DFT results

Crystal; Space group; System; Functional; Remark; Result; measured
Hg3P2; Pn-3m; -; r²SCAN; -; "volumetric mass density 8.798 g cm⁻³; avg. NN distance r_NN 2.730 angstrom; length of lattice vector a 6.304 angstrom; average distance from the Hg site to its 4 nearest neighbors 2.730 angstrom"; -
KCo2SbAs; I4mm; -; PBE+rVV10L; -; electronic density of states near the Fermi level (within about 0.2 eV) 0.446 states/eV per atom; -
CuCo3; P4/mmm; -; PBEsol; -; "in-plane Drude plasma frequency 6.393 eV; Drude plasma frequency for light polarized along c 5.900 eV; directionally averaged resistivity–mean free path product 6.326 10⁻¹⁶ Ω m²; in-plane ρ_0 × λ (⊥ c) 5.735 10⁻¹⁶ Ω m²; ρλ product along [001] 7.969 10⁻¹⁶ Ω m²; VRH Poisson's ratio 0.317"; -
scandium gallium aluminum sulfide (ScGa2AlS6); R3; -; PET-MAD-S 1.6 (machine-learned potential); -; volume 19 Å^3/atom; -
Li2CdGeO4; C2/m; -; PBEsol+D3(BJ); -; volume 10 Å^3/atom; Li2CdGeO4 (Pmn21): volume = 11.65 Å³/atom (diffraction)
InB3Sb4; P-43m; -; PBEsol; doubtful; "H_V (empirical estimate) 7.311 GPa; polycrystalline P-wave velocity 4.859 km s⁻¹; aggregate shear-wave velocity V_S 2.819 km s⁻¹; θ_D from elastic constants 334.4 K"; -
NaLiTa2O6; R3; -; optB88-vdW; doubtful; m_e* 0.84 m_0; -
HfZr2SiS8; P-4m2; on the lattice of HfZr2TiS8; PBE; -; "avg. NN distance r_NN 2.488 angstrom; average distance from the Si site to its 4 nearest neighbors 2.442 angstrom"; -
indium aluminum nitride (In3AlN4); R-3m; -; r²SCAN+rVV10; -; calculated electronic band gap 1.3 eV; -
Li4TaBiNb2O12; R3; under uniaxial strain of +1.5% in the [0001] direction; PBEsol; -; m_e* 2.34 m_0; -
GeSiO4; P21; -; PBEsol; -; "length of lattice vector a 4.999 angstrom; lattice parameter b 5.038 angstrom; unit cell dimension c 7.037 angstrom; volumetric mass density 3.087 g cm⁻³; avg. NN distance r_NN 1.665 angstrom; β (conventional cell) 90.21 degrees"; -
Co-Al compound CoAl3; P4/mmm; +2.4% (001) biaxial strain, out-of-plane dimension fixed; LDA; -; "electronic density of states near the Fermi level (within about 0.2 eV) 0.508 states/eV per atom; mean carrier speed at the Fermi energy 5.381 10⁵ m/s; energy difference ΔE with respect to the unstrained lattice 14.48 meV atom⁻¹; average in-plane stress (tensile positive) 6.500 GPa"; -
tungsten gallium sulfide (W4GaS8); F-43m; ε_biax = -0.75% in the (001) plane; PBEsol; doubtful: the average over energy may be far from the value at the Fermi level itself, and can even change the other way; electronic density of states near the Fermi level (within about 0.4 eV) 0.372 states/eV per atom; -
B4N3P; Amm2; -; GFN1-xTB (tight binding); -; frequency of the lowest Γ-point optical mode (negative values denote imaginary frequencies) 278.4 1/cm; -
B2PN; -; isolated sheet, uniaxial ε = +1.6% along the shortest lattice translation; LAK; -; conduction band minimum below the vacuum level 3.0 eV; -
MoS2; -; sheet, -2.4% biaxial strain in its plane; GFN1-xTB (tight binding); -; calculated electronic band gap 1.7 eV; -
In3P2Sb; P3m1; -; r²SCAN+rVV10; doubtful: it includes the strain energy of another functional's geometry; E_form -0.2 eV/atom; -
V-Al-Sn compound VAl2Sn3; C2221; -; PBE; -; net magnetization 0.0 Bohr magnetons per atom; -
Ga2ScAlO6; R3; -; SevenNet-0 (machine-learned potential); without LO-TO splitting; ω_max(Γ) 659 1/cm; -
Hf3SnO8; Amm2; -; PBEsol; -; calculated direct band gap 3.054 eV; -
cadmium nitride (Cd4N); Pm-3m; -; LDA; -; total DOS at the Fermi energy 0.476 states/eV per atom; -
monoclinic CoSb2; P21/c; -; PBE; doubtful: it includes the strain energy of another functional's geometry; E − E(Pnnm) -10.18 meV atom⁻¹; -
niobium rhenium silicide (NbReSi4); C2/m; -; PBE; -; electronic density of states near the Fermi level (within about 0.2 eV) 0.190 states/eV per atom; -
TaNb3P4; C2; +1.5% biaxial strain in the (001) plane; r²SCAN+D3(BJ)-ATM; -; "energy difference ΔE with respect to the unstrained lattice 9.916 meV atom⁻¹; average in-plane stress (tensile positive) 6.514 GPa"; -
Ba2CdSnH8; P4mm; -2% biaxial strain in the (001) plane; PBE+D3(BJ); -; ε_⊥ (normal to the (001) plane) 2.114 %; -
platinum palladium telluride (PtPdTe4); P21/c; under uniaxial strain of +2.4% in the [001] direction; LDA; -; "energy difference ΔE with respect to the unstrained lattice 3.388 meV atom⁻¹; σ_uniaxial (tensile > 0) 1.800 GPa"; -
1T-HfSe2; P-3m1; -; HSE06; -; calculated direct band gap 2.168 eV; smallest direct gap = 2.02 eV (1T, reflectivity)
AgCrP2Se6; -; isolated sheet, uniaxial strain ε_yy = +3.6%, y in-plane and ⊥ shortest lattice vector; PBEsol; -; "avg. NN distance r_NN 2.307 angstrom; vertical height h between the lowest and highest atoms 3.341 angstrom; d_min(Cr–first shell) 2.515 angstrom; longest center-to-vertex distance in the Cr coordination polyhedron 2.537 angstrom; in-plane transverse strain -1.494 %"; -
CuAu-I-type PdMn; -; -; PBE; not the ground state; bulk elastic modulus 134 GPa; -
Au-Pb compound AuPb4; Ccce; -; MACE-MPA-0 (machine-learned potential); without LO-TO splitting; ω_max(Γ) 95 1/cm; -
hafnium ruthenium cobalt arsenide (Hf3Ru2CoAs3); Amm2; -; MACE-MPA-0 (machine-learned potential); -; E_form -0.8 eV/atom; -
Ge3Si13; Cm; -; Tersoff (force field); -; volume 20 Å^3/atom; -